[r2SCAN+rVV10] fluorinated w-ZnO(10-10) (11.9 F/nm²), top Zn atom (originally bonded to 4 F and 1 O) carrying 2 hfac (the surface has 2 F fewer), in-plane supercell area: 1.34 nm2 (remark: the surface is metastable, as it has a lower form): Bader charge of the Zn atom = 1.46 e, overall QTAIM (Bader) charge of the ligands = -1.50 e, distance the Zn atom is displaced outwards = 0.11 Å, shortest zinc–surface bond length = 2.04 Å, number of bonds still linking the Zn atom to the surface = 3
[r2SCAN+rVV10] freestanding ZrO2 membrane with (101) faces and 5 cation layers, derived from the polar oIII polymorph (Pca2_1), polar c axis, bare surfaces, positive and negative faces defined by the polarization before relaxation (remark: not checked against measurements; the film left that phase as it relaxed, and what it became depends on the search): mean bond length of oxygen with 2 cation neighbours on the negatively polarised face = 2.02 Å, mean net atomic charge from Bader analysis for oxygen bonded to 2 cations on the face at the negative end of the polarisation = -1.26 e, mean bond length of oxygen with 3 cation neighbours on the negatively polarised face = 2.12 Å, mean net atomic charge from Bader analysis for oxygen bonded to 3 cations on the face at the negative end of the polarisation = -1.32 e
[RPBE ΔSCF on r2SCAN+rVV10 geometries] Ir(111), with a quarter layer of O in fcc hollows (2×2), O atom (bonded to O, and to Ir of the surface) of intact adsorbed O2, coverage 0.98 per nm² (remark: not checked against measurements): O 1s binding energy shift relative to O bonded to 2 H in gas-phase H2O, with the work function of the adsorbate-free surface added = -3.71 eV
[PBEsol] Ga1 Li1 Mg2 in Fm-3m, No. 225: unit-cell edge length a = 6.611 Å; vs measured: a = 6.569 Å (diffraction)
[r2SCAN+rVV10//rev-vdW-DF2] *SiI3N(C(CH3)(NCH3))(CH3) → *Me-amd + *SiI3 on NiSi(111) (Ni/Si-term.), Me-amd: N,N'-dimethylacetamidinate (remark: the same calculation in rev-vdW-DF2 missed its lab check; a lower, chelated state may have been missed; a lower path, on which other bonds change too, may exist; only an estimate, as no saddle converged): forward activation barrier from the adsorbed reactant = 0.87 eV
[rev-vdW-DF2] Cl adsorbed on free-standing single-layer GaS (remark: not checked against measurements): binding energy of the free neutral atom to the sheet (positive if bound) = 1.26 eV
[r2SCAN] titanium-doped R3m InGaZnO4 with a dopant concentration of 3.1×10²¹ cm⁻³ (25% of the indium sites), periodically doped crystal, Ga and Zn segregated by layer, neutral dopants, cell held at the pristine r2SCAN size and shape, no spin-orbit interaction (remark: not checked against measurements; dopant states pin the Fermi level, so the carrier count is an estimate): impurity scattering potential for electrons (rms matrix element times cell volume) at q = 1.12 Å⁻¹ and 2.69 eV from the conduction band edge = 40 eV Å³
[harmonic transition-state theory on optB88-vdW//rev-vdW-DF2] Al(CH3)3* → Al(CH3)2* + CH3* on the Al/Sc-terminated Al3Sc(111) surface with 16.4 preadsorbed Al atoms/nm², periodic surface cell of 1.16 square nanometres (remark: the same calculation in rev-vdW-DF2 missed its lab check on clean surfaces' barriers; the surface itself rearranges; an adsorbed state may be short-lived; only an estimate, as no saddle converged): log10(k_f/s⁻¹) at 200 °C = 13.0, log10(k_f/s⁻¹) at 300 °C = 13.0, log10(k_f/s⁻¹) at 400 °C = 13.0
[HSE06 ΔSCF] SiO2 film on a relaxed Si0.25Ge0.75(001) substrate, Ge atom (bonded to 1 H at 1.53 Å, 2 Si at 2.37 to 2.43 Å and 1 Ge at 2.45 Å; 1.4 Å into the Si0.25Ge0.75 from the interface) in a stack (remark: atoms' shifts narrowly missed their lab check; one small model of the interface; the alloy is an ordered stand-in): Ge 2p core-electron binding energy shift (ΔCEBE), with the Si0.25Ge0.75 interior average set to zero = -0.15 eV
[ωB97M-V//r2SCAN+rVV10] amorphous Ta2O5 with 4.7 OH/nm², reaction [C4H9O3P]H* + Ru(EtCp)2 → [C4H9O3P]Ru(EtCp)* + EtCpH (Ru(EtCp)2 = bis(ethylcyclopentadienyl)ruthenium) at a full inhibitor layer of butylphosphonic acid (bound by BuPO3H2 + OH* → PC4H10O3* + H2O; 4.7 per nm²), less one molecule per cell,, 1.27 nm² periodic slab model (remark: not checked against measurements; one patch of a glass that a learned potential made; the reference layer relaxed to a lower form; the separated products may be too high; the slab has a lower form): ΔE_rxn (separated reactants → separated products) = 1.86 eV
[ωB97M-V/SMD//B3LYP-D4] the aqueous cleavage of the Si-N bond of Si(NH2)3-N(CH3)SiH3 (a cluster model of SiCN) by OH⁻, 3 further explicit waters, etchant at 1 mol/L, associative path (remark: this method missed its lab check): Gibbs free energy of association of the separated reactants into the reactant complex at 25 °C = 29.4 kJ/mol, activation free energy from the separated reactants to the first transition state (Si–O bond formation) at 25 °C = 64.4 kJ/mol, ΔG for forming the first intermediate, an adduct, from the separate reactants at 25 °C = 43.3 kJ/mol, Gibbs energy ΔG of transition state 2 (transfer of hydrogen) relative to the infinitely separated reactants at 25 °C = 48.5 kJ/mol, Gibbs free energy of the second intermediate (adduct) relative to the separated reactants at 25 °C = 11.2 kJ/mol, relative free energy ΔG of the adduct INT3 at 25 °C with the separated reactants as reference = 59.6 kJ/mol
[optB86b-vdW on r2SCAN geometries] Si2 Ti1 in Fddd, No. 70, Pd substitutional on Ti (PdTi), rich limits from the elemental reference phases or the onset of spontaneous vacancy formation, neglecting secondary compound phases (remark: not checked against measurements): solution energy of Pd under Ti-rich conditions, relative to bulk Pd = 1.54 eV, solution energy of Pd under Si-rich conditions, relative to bulk Pd = -0.11 eV
[r2SCAN] amorphous In-Zn-O with In:Zn = 1:2, In atom (bonded to 4 O; to 5 O without the defect; 2.61 Å from the defect) at an O vacancy holding one H (charge +1; as H on metal; the missing O was bonded to 3 In and 1 Zn; nearest metals Zn at 2.1 Å, In at 2.1 Å, In at 2.6 Å, In at 3.1 Å and In at 3.2 Å) (remark: such values missed their lab check, which had only other elements; a learned potential made the glass): C_Q (e²qQ/h) of ¹¹⁵In = 305 MHz, electric field gradient asymmetry parameter = 0.61
[rev-vdW-DF2//r2SCAN+rVV10] methylated amorphous SiO2 (a model of SiOCH), with 2.8 Si-CH3 and 1.4 OH per nm², reaction O-H* + SiH3(nBu) → O-SiH2(nBu)* + H2 (SiH3(nBu) = butylsilane), 1.45 nm² cell (remark: r2SCAN+rVV10 missed its lab check on barriers; one patch of a glass that a learned potential made; the slab may have a lower form): activation energy from the adsorbed state = 1.58 eV, saddle-point energy relative to the isolated reactants = 1.02 eV
[ωB97M-V/SMD//B3LYP-D4] Zr-O bond-breaking step in the wet etch of Zr(OH)3-OSi(OH)3 (cluster model of Zr silicate) by aqueous H2O2 (O-O bond retained), extra explicit waters: 3, etchant: 1 M, path: new group binds to the metal first (remark: this method missed its lab check; includes the metal's uptake of water; the metal may hold too few waters; forms with a further bridge, which can be much lower, were left out): electronic energy of the third intermediate relative to the separated reactants (with the bond whole and a new group other than water on the metal) = -102.1 kJ/mol, E_elec rel. to isolated reactants (TS4, Zr-O breaking) = -88.9 kJ/mol, electronic energy of the post-reactive complex measured from the reactants at infinite separation = -99.5 kJ/mol
[r2SCAN + transition-state theory] H_i in a-In-Ga-O (In:Ga = 1:5), model 5 (180 atoms/cell) (remark: a learned potential made the glass; not checked against measurements): D(H⁺)/D(D⁺) at 100 °C = 3.7, D(H⁺)/D(D⁺) at 200 °C = 2.8, D(H⁺)/D(D⁺) at 300 °C = 2.3, D(H⁺)/D(D⁺) at 400 °C = 2.0
[rev-vdW-DF2//r2SCAN+rVV10] O-precovered Mo(110) (θ = 0.5 ML, threefold hollows, 2×1 structure), reaction Hf(NMe2)4 → C8H23HfN4* + H* (by C-H scission, with the H going to the surface's O; Hf(NMe2)4 = tetrakis(dimethylamido)hafnium), 1.12 nm² periodic slab model (remark: r2SCAN+rVV10 missed its lab check on barriers; crowded by its periodic images; other bonds change too): saddle-point energy relative to the isolated reactants = -1.46 eV
[PBEsol ΔSCF on r2SCAN+rVV10 geometries] bare Ru(0001) slab, surface Ru atom (bonded to 9 Ru, and to Se of the adsorbate; level with the adsorbate-free surface's top heavy atom) beside intact adsorbed H2Se, surface coverage 0.99 nm⁻² (remark: its lab check passed, but had no case like this; at best metastable, as a reacted form is lower): BE(Ru 3d5/2) relative to the Fermi edge with single-line experimental calibration = 279.74 eV, Ru 3d5/2 BE shift from the substrate signal = -0.25 eV
[r2SCAN-D4//ωB97X-D3(BJ)] gas-phase EI fragmentation pathway H2CN + e⁻ → HCN + H⁺ + 2e⁻, parent molecule: methaniminyl radical (remark: not checked against measurements): thermochemical threshold at 0 K = 14.99 eV
[TASK] O vacancy near the amorphous Al2O3/amorphous InGaZn4O7 interface, d = 0.1 Å from interface 1 into a-Al2O3, first shell 2 Al / 2 Zn (remark: one site in one model; one charge is only metastable; a nearby site is lower; a lower state of another sort isn't counted; not converged with the cell's size; a lower structure may be missing; the same calculation in HSE06 missed its lab check): (+2/+1) charge transition level above the VBM of amorphous InGaZn4O7 = 2.64 eV
[r2SCAN+rVV10] non-crystalline RuO2 skin on Ru(0001) carrying 3.8 OH groups per nm² (native oxide of ruthenium, modelled), MoOCl4 adsorbed, 1.57 nm² periodic slab model (remark: includes a rearrangement of the surface; its electronic state is in doubt; one patch of a glass that a learned potential made): d(Mo_ads–O_surf), shortest = 2.07 Å, d(Cl_ads–Ru_surf), shortest = 2.31 Å, d(O_ads–Ru_surf), shortest = 2.05 Å, maximum adsorption-induced Mo–Cl bond stretching in the molecule = 10 %, Q_Bader(adsorbate) = -0.60 e
[r2SCAN ΔSCF] monoclinic HfO2 in P21/c, C on O's site next to Si on Hf's site, charge +2, on the O site with 3 Hf at 2.04 to 2.14 Å, atom: Si with 4 O at 1.72 to 1.86 Å and 1 C at 1.84 Å, part of the defect (remark: such values missed their lab check; the frozen core may make Si's shifts 10 to 20% too large): Si 2p core-level shift with respect to Si_Hf in the 0 charge state = -0.32 eV, initial-state term of ΔE_B(Si 2p) (reference: Si on the Hf site, defect charge 0) = -0.04 eV, final-state relaxation contribution to the Si 2p BE shift (reference: Si on the Hf sublattice at charge 0) = -0.28 eV
[PBEsol] Al in Fm-3m, No. 225, substitutional Ru (Al site) at the 1/2⟨110⟩ dislocation of 60° character, 1/2⟨110⟩(111) slip system, dislocation line along ⟨110⟩, one defect every 8.5 Å along the dislocation: shortest interatomic distance to Ru at the core = 2.62 Å, q_Löwdin(Ru) at the dislocation core = 0.17 e, distance from the dislocation core center to the most stable site = 2.9 Å, excess Voronoi volume of its most stable site in the clean dislocation core = -2.3 %
[scalar-relativistic PBE0] two-atom system of uncharged Ti and Re in free space, lowest electronic state obtained, classical binary collision, repulsive part of the potential only, energy in the centre-of-mass frame (remark: not checked against measurements): diffusion cross section at 100 eV = 3.88 Å², diffusion cross section at 300 eV = 2.58 Å², diffusion cross section at 1000 eV = 1.50 Å², diffusion cross section at 3000 eV = 0.805 Å²
[binary-encounter-Bethe (BEB) theory on Hartree-Fock orbitals with an ωB97M-V threshold] gaseous Zn(acac)2, name: bis(acetylacetonato)zinc (remark: not checked against measurements): maximum total EI cross section = 29.2 Å², electron energy at which the ionization cross section peaks = 86 eV
[r2SCAN+rVV10] lone tantalum atom on a free-standing one-layer 1H-MoSe2 membrane with one vacant Se column (two Se atoms missing), adsorbed state, relaxed (remark: this method missed its lab check): normal distance to the central plane of the 2D layer = 1.67 Å
[rev-vdW-DF2] SiSiSi on Rh(211) (remark: an adsorbate's atoms are at most weakly bonded to each other): shortest interfacial Si–Rh bond, adsorbate Si to surface Rh = 2.34 Å, Si–Si bond length in the adsorbate = 2.84 Å
[scalar-relativistic Hartree-Fock] two-atom system of uncharged Ge and Cd in free space, lowest electronic state obtained, classical binary collision, repulsive part of the potential only, energy in the centre-of-mass frame (remark: not checked against measurements): diffusion cross section at 100 eV = 4.53 Å², diffusion cross section at 300 eV = 2.92 Å², diffusion cross section at 1000 eV = 1.59 Å², diffusion cross section at 3000 eV = 0.836 Å²
[HSE06 ΔSCF on r2SCAN+rVV10 geometries] bare α-Al2O3(0001), Cl atom (bonded to Al of the surface) of reacted SiH3Cl (split into SiH3 (on O) and Cl (on Al)), coverage 0.73 per nm² (remark: its lab check passed, but had no case like this; other products may be lower): Cl 2p3/2 BE (vs. E_vac of the adsorbate-free surface, one-point calibration to experiment) = 202.85 eV
[r2SCAN] zinc blende InAs, S substitutional on As (SAs), net charge +1 e: d_S–In (4 nearest In) = 2.69 Å
[r2SCAN] InGaZnO4 (amorphous, low density, 5.53 g/cm³), Zn atom (bonded to 4 O and 1 H; to 5 O without the defect; 1.84 Å from the defect) at an O vacancy holding one H (charge -1; as H on metal; the missing O was bonded to 1 In, 1 Ga and 1 Zn; nearest metals Ga at 1.8 Å, Zn at 1.9 Å, In at 2.6 Å, Ga at 2.8 Å and Ga at 3.4 Å) (remark: such values missed their lab check; a learned potential made the glass; metals trap two of the electrons, and in HSE06 such forms are almost never as stable as charge +1): C_Q (e²qQ/h) of ⁶⁷Zn = 23.3 MHz, electric field gradient asymmetry parameter = 0.28
[ωB97M-V//ωB97X-D3(BJ)] gaseous Si(NHtBu), name: (tert-butylamido)silicon: E(cation//cation) − E(cation//neutral) = -0.16 eV